DFT results

orthorhombic NaKTe (Pnma) by HSE -> net magnetic moment 0.00 μB/atom
cubic Rh4Co3Li (Im-3m) by r²SCAN -> net magnetic moment 1.35 μB/atom
tetragonal CaSiB3 (P4/mbm) by r²SCAN -> net magnetic moment 0.00 μB/atom
rock-salt EuTe by GGA-PBE -> volume 34.9 Å³/atom; vs observed: volume 35.68 Å³/atom (diffraction)
trigonal PdNa2H6 (P-3m1) by HSE -> calculated band gap 3.39 eV
cubic ThBa2GeO6 (Fm-3m) by HSE -> volume 14.8 Å³/atom
rhombohedral Rh2MnTeSe3 (R-3m) by r2SCAN+rVV10 -> largest atomic moment 4.08 μB, magnetisation 0.00 T, lead of parallel spins over the best other order -91 meV per magnetic atom
trigonal PbMgTe2O6 (P3m1) by r²SCAN -> volume 18.5 Å³/atom
tetragonal Np2TlO6 (P4/nmm) by r²SCAN -> density 8.24 g/cm³, cohesive energy 5.85 eV/atom
triclinic Sn2CaF6 (P-1) by GGA-PBE -> formation energy -2.81 eV/atom
trigonal Y2RbSbSe2 (P-3m1) by r²SCAN -> net magnetic moment 0.00 μB/atom
orthorhombic MoTi2Ge6 (C222) by r²SCAN -> formation energy -0.30 eV/atom
RbSc(SO4)2 (C2/m) by r²SCAN -> net magnetic moment 0.00 μB/atom
hexagonal Be4NbB (P-6m2) by r²SCAN -> density 4.36 g/cm³, cohesive energy 4.84 eV/atom, states at Fermi level 0.18 per eV per atom
RbCr3TeO8 (C2/m) by r2SCAN+U -> net magnetic moment 0.00 μB/atom
orthorhombic OsO2F (P212121) by r2SCAN+rVV10 -> net magnetic moment 0.00 μB/atom
InIBr (C2/c) by r2SCAN+rVV10 -> net magnetic moment 0.00 μB/atom
triclinic Cr2LiF6 (P1) by r2SCAN+U fit to orders -> magnon bandwidth by the fit to orders 20 meV, Curie-Weiss temperature by the fit to orders 63 K, spin-wave stiffness by the fit to orders 14 meV Å²
monoclinic CrLi3H5 (Cm) by r²SCAN -> volume 9.0 Å³/atom
tetragonal AgLiF5 (P4/n) by r²SCAN -> formation energy -1.63 eV/atom
TiNiAs (P4/nmm) by r2SCAN+rVV10 -> density 7.36 g/cm³, energy above competing phases 38 meV/atom, cohesive energy 5.11 eV/atom, states at Fermi level 0.80 per eV per atom
monoclinic NbCuO3 (C2/m) by DD-r2SCANH with spin-orbit coupling -> excess of the least direct gap over the band gap by DD-r2SCANH 0.04 eV
tetragonal PbSrLi2O4 (I-42m) by r²SCAN -> density 5.87 g/cm³, energy above competing phases 26 meV/atom, cohesive energy 4.32 eV/atom
tetragonal Te (I4/mmm) by GGA-PBE -> net magnetic moment 0.00 μB/atom
triclinic Ir2TeI4 (P-1) by r2SCAN+D3 -> formation energy -0.20 eV/atom
cubic PbAuLa (F-43m) by r²SCAN -> formation energy -0.88 eV/atom
tetragonal CoMnBaSi2 (P4/nmm) by r²SCAN -> density 5.06 g/cm³, cohesive energy 4.23 eV/atom, states at Fermi level 0.446 per eV per atom
tetragonal IrSr2H5 (P4/nmm) by HSE -> calculated least direct gap 1.26 eV
monoclinic Ag2AcLaAs4 (Cm) by r2SCAN+rVV10 -> volume 23.3 Å³/atom
MoGaGe (P3212) by r²SCAN -> net magnetic moment 0.00 μB/atom
tetragonal ThSr2Te4 (I-42d) by HSE -> calculated band gap 1.94 eV
orthorhombic AlAsO4 (C2221) by r²SCAN -> net magnetic moment 0.00 μB/atom